Simulation summary

crystal & symmetry & observed & theory & remark & computed E$_g$ [eV] \\
\hline
orthorhombic AuCo$_2$Fe$_2$Ti & Imm2 & - & DFT-LDA & doubtful & 0.00 \\
monoclinic Bi$_2$Ba$_2$S$_5$ & C2/m & - & DSH & - & 2.27 \\
AlIn5P6 & P-31m & - & HSE & - & 0.00 \\
BiSeI & P21/m & BiSeI (Pnma): band gap 1.29 eV (powder, diffuse reflectance) & TASK & - & 2.27 \\